hexagonal perovskite Ba3YbRu2O9: theory against experiment

Volume: calculated: r²SCAN 14.4 Å³/atom | expt.: 14.31 Å³/atom (diffraction)